* Ba3HfTiMnO9 (space group P3m1): DFT (r2SCAN) atomic volume 13 Å^3/atom
* cubic perovskite BaRuO3 (space group Pm-3m): SevenNet-l3i5 (machine-learned potential) atomic volume 13 Å^3/atom [measured: BaRuO3 (R-3m): volume 13.78 Å³/atom (diffraction)]
* SrZrO3 (space group R3c): MACE-MPA-0 (machine-learned potential) atomic volume 14 Å^3/atom [measured: SrZrO3 (Pnma): volume 13.79 Å³/atom (diffraction)]
* IrIn6O12 (space group R-3), -0.5% uniaxial strain along [0001]: DFT (PBEsol) atomic volume 12 Å^3/atom
* InGaAsSb (space group P4/mmm), under 1.5 GPa pressure: DFT (PBEsol) atomic volume 23 Å^3/atom
* triclinic CaGe2O5: rigid-ion Morse (force field) (remark: doubtful) atomic volume 12 Å^3/atom [measured: volume 11.35 Å³/atom (diffraction)]
* wurtzite beryllium monoxide: DFT (PBEsol) atomic volume 7 Å^3/atom [measured: volume 6.90 Å³/atom (diffraction)]
* CoTi2Te4 (space group C2/m): PET-OMat-S (machine-learned potential) atomic volume 23 Å^3/atom
* In2GaS (space group Cmcm), -3% biaxial strain in the (010) plane: DFT (r2SCAN) atomic volume 22 Å^3/atom
* Ga5Sb2AsS3 (space group Pmm2): PET-OMAD-S (machine-learned potential) atomic volume 26 Å^3/atom
* V3Hf3GeSi2 (space group P-62m): DFT (r2SCAN) atomic volume 17 Å^3/atom
* Ti2TaNbCo12 (space group P4/mmm), ε_[100] = -0.8%, uniaxial: DFT (PBEsol) atomic volume 11 Å^3/atom
* CuO2 (copper dioxide) (space group I41/amd): DFT (LDA) atomic volume 10 Å^3/atom [measured: CuO2 (Fmmm): volume 18.93 Å³/atom (diffraction)]
* MgCu2SiS2TeSe (space group Cm), Cm ordered phase, 50% dissimilar pairs: DFT (PBEsol) atomic volume 21 Å^3/atom
* Cr2MoSe4Te2 (space group P3m1), under 4.5 GPa pressure: r²SCAN+rVV10 (remark: not the ground state; doubtful) atomic volume 20 Å^3/atom
* ScZn2SbO6 (space group R3): optB88-vdW atomic volume 12 Å^3/atom
* MnPb4S2Te3 (space group I4mm): PET-OMat-S (machine-learned potential) atomic volume 31 Å^3/atom
* Al4GaSb5 (space group I-4): PET-MAD-S 1.6 (machine-learned potential) atomic volume 29 Å^3/atom
* MgZnSe2 (space group P1): DFT (PBEsol) atomic volume 24 Å^3/atom
* Al4ZrTi2O12 (space group R-3), ε_[11-20] = -3%, uniaxial: PET-OMat-S (machine-learned potential) atomic volume 10 Å^3/atom
* Mg2LaTaO6 (space group R-3): hybrid DFT (HSE06) atomic volume 13 Å^3/atom
* Mg2CdSnSe4 (space group C2): DFT (r2SCAN) atomic volume 23 Å^3/atom
* Co2Ru4Ni6Cu3 (space group C2/m): DFT (PBEsol) atomic volume 11 Å^3/atom
* Lu4SnSiS2 (space group I-4m2): rev-vdW-DF2 atomic volume 22 Å^3/atom